Simulation summary

Q: What does WC give for HfWO5 in Pmma, #51 (remark: without LO-TO splitting)?
A: The highest Γ-point phonon frequency is 962 cm^-1.

Task: estimate the DFT (r2SCAN) result for ZrCuSiAs in P4/nmm, #129 (+1% biaxial strain in the (001) plane).
Answer: average volume per atom 16.4 Å³/atom

Task: estimate the PBE+D3(BJ) result for rhombohedral moly disulfide.
Answer: cell parameter a 3.153 Å, cell parameter along the c axis 17.99 Å, ρ 5.147 g cm⁻³, average nearest-neighbor distance 2.400 Å, minimum first-shell coordination distance d_min of Mo 2.399 Å and maximum distance from Mo to its first-shell neighbors 2.400 Å
Experimentally, it has a = 3.17, c = 18.38 Å (3-layer polytype) and a density of 5.0098 g/cm³ (3R, single crystal).

Task: estimate the RPBE result for HfVO4 in I-4m2, #119 (spins ferromagnetic) (remark: doubtful).
Answer: D(E) averaged from about 0.4 eV below to about 0.4 eV above EF 0.435 states/eV per atom and near-EF spin polarization 97.77 %

Q: What does PBE+D3(BJ) give for W3NbS7Se in P3m1, #156 (+2% biaxial strain in the (0001) plane, other dimensions held)?
A: The calculated band gap is 0.00 eV.

Q: What does DFT (r2SCAN) give for Hf2Ti3TaN6 in Cm, #8?
A: The average volume per atom is 10.5 Å³/atom.

Q: What does DFT-PBEsol give for ordered Mg0.125Cd0.375Zn0.5O in Pm, #6 (+1.5% uniaxial strain along [001])?
A: The calculated band gap is 0.26 eV.

Q: What does DFT-PBEsol give for ZrNiSi4 in P2/c, #13?
A: The mean Zr-site bond distance (CN = 10) is 2.872 Å.

Q: What does DFT (r2SCAN) give for wurtzite indium monophosphide?
A: The average volume per atom is 25.7 Å³/atom.
Experiment gives InP (F-43m) a volume of 25.27 Å³/atom (diffraction).

Q: What does DFT-PBEsol give for TiNbSi2 in Cmmm (+1.2% biaxial strain in the (001) plane)?
A: The lowest zone-center optical phonon frequency (negative if imaginary) is 67.60 cm^-1.

Task: estimate the DFT-PBE result for BeZn3Te4 in Cm, #8 (+1% uniaxial strain along [001]).
Answer: ΔE vs. the undeformed cell 0.560 meV atom⁻¹ and tension-positive uniaxial stress 0.676 GPa

Q: What does DFT-PBE give for PtPdAu2 in P2/m, #10?
A: The D(E) averaged from about 0.2 eV below to about 0.2 eV above EF is 0.644 states/eV per atom and the Fermi velocity averaged over the Fermi surface is 4.929 10⁵ m/s.

Q: What does DFT-PBEsol give for orthorhombic nickel monogermanide (-0.8% biaxial strain in the (100) plane)?
A: The average volume per atom is 13.0 Å³/atom.
Experimentally, unstrained NiGe (Pnma) has a volume of 13.40 Å³/atom (diffraction).

Task: estimate the PBE0@PBE result for ordered W0.5Mo0.5O3 in Imma, #74 (+1.8% shear strain between [010] and [001]).
Answer: calculated band gap 2.39 eV

Task: estimate the RPBE result for an isolated sheet of ordered SnS1.5Te0.5 (remark: doubtful: the cells may differ in a second way, such as a distortion that only some of them made, so their differences needn't come from the stated change).
Answer: E_vac − EF 5.04 eV

Q: What does DFT-PBEsol give for CaFeO2 in P4/mmm, #123?
A: The cell parameter along the c axis is 3.155 Å, the ρ is 4.693 g cm⁻³ and the average nearest-neighbor distance is 2.037 Å.
In the lab, it shows a = 3.891, c = 3.354 Å (diffraction).

Q: What does PET-OMat-S (machine-learned potential) give for diruthenium phosphide in Fm-3m, #225 (remark: without LO-TO splitting)?
A: The highest Γ-point phonon frequency is 353 cm^-1.

Task: estimate the DFT-PBE result for ordered Ga0.5Al0.5P in R3m, #160 (remark: without LO-TO splitting).
Answer: highest Γ-point phonon frequency 444 cm^-1

Q: What does PET-OMAD-S (machine-learned potential) give for BePbAs2 in R3m?
A: The average volume per atom is 23.0 Å³/atom.

Task: estimate the PBE+U result for YBiV2O8 in I-4m2.
Answer: average volume per atom 14.3 Å³/atom

Task: estimate the LDA (VWN) result for ordered EuCd0.5Zn0.5 in P4/mmm, #123 (at 1 GPa).
Answer: magnetization M 3.50 μ_B/atom

Task: estimate the PET-OMAD-S (machine-learned potential) result for B2 LaMg in Pm-3m, #221 (+0.5% biaxial strain in the (110) plane).
Answer: lowest zone-center optical phonon frequency (negative if imaginary) 187.6 cm^-1

Q: What does DFT-PBEsol give for GeSi2N4 in Pm, #6 (-2.4% biaxial strain in the (100) plane, other dimensions held)?
A: The calculated smallest direct gap is 3.761 eV.

Q: What does PET-MAD-S 1.6 (machine-learned potential) give for wurtzite magnesium telluride?
A: The lowest zone-center optical phonon frequency (negative if imaginary) is 42.84 cm^-1.